Simulation summary

DFT (LDA) run on Ba2ZrTiO6 (#225), -1% uniaxial strain along [110] finished: CBM effective mass = 0.56 m0
DFT (PBE) run on Cs2MnNiI6 (#164) finished: CBM effective mass = 1.60 m0
PET-OMat-S (machine-learned potential) run on Zn2GeSiN4 (Pc), -1% uniaxial strain along [001] finished: E_strained − E_unstrained = 0.852 meV atom⁻¹, longitudinal stress in uniaxial tension (+) or compression (−) = -2.451 GPa
SCAN run on defect chalcopyrite mercury thiogallate, +2% uniaxial strain along [001] finished: hole effective mass (harmonic mean over directions) = 0.416 m0
DFT (PBEsol) run on MgCd2ZnTe4 (#8) finished: CBM effective mass = 0.09 m0
HSE06@PBE run on Sn3GeS4, freestanding sheet finished: calculated min. direct gap = 1.956 eV
DFT (PBE) run on rock-salt CaS (Fm-3m), +2.4% biaxial strain in the (111) plane, other dimensions held (remark: without LO-TO splitting) finished: ω_max(Γ) = 192 1/cm [experiment: unstrained CaS (Fm-3m): highest zone-centre phonon 229 cm⁻¹ (single crystal, infrared reflection)]
DFT (PBE) run on VNbO4 (#65), +3% uniaxial strain along [010] finished: net spin moment = 0.31 Bohr magnetons per atom
DFT (PBEsol) run on Ti3InN4 (#221) finished: density of states N(E) averaged over approximately E_F ± 0.2 eV = 0.484 states/eV per atom
PBE+D3(BJ) run on HfS2 (I-42d) finished: K_0 = 17 GPa [experiment: HfS2 (P-3m1): bulk modulus 31.9 GPa]
DFT (PBEsol) run on germanium(IV) nitride (Ge3N4) (#159), -2.4% biaxial strain in the (0001) plane finished: CBM effective mass = 0.26 m0
DFT (PBEsol) run on Ba2HfTiSe6 (#164) finished: atomic volume = 26.0 Å3/atom
DFT (PBEsol) run on TiNiSi2 (#31) finished: calculated density = 5.326 g/cm³, mean nearest-neighbour (NN) spacing = 2.399 Å, unit-cell edge length a = 3.785 Å, lattice parameter b = 5.429 Å, length of lattice vector c = 4.938 Å, mean bond length between the Ni site and its 7 nearest neighbours = 2.408 Å
DFT (PBEsol) run on Hf3ZrN4 (#221) finished: formation enthalpy = -1.98 eV atom⁻¹
PBE+rVV10L run on titanium orthosilicate (TiSiO4) (#216) finished: formation enthalpy = -2.92 eV atom⁻¹
DFT (PBEsol) run on Nb3MoO8 (#65), -3% biaxial strain in the (100) plane (remark: doubtful: it relaxed to a cell whose proportions differ from the given one's by over 8%) finished: density of states N(E) averaged over approximately E_F ± 0.4 eV = 0.442 states/eV per atom, electron spin polarization in an energy window around E_F = 0.90 %, highest spin moment of any atom = 0.506 Bohr magnetons, E_strained − E_unstrained = 44.51 meV atom⁻¹, mean in-plane stress σ_∥ (positive = tensile) = -21.75 GPa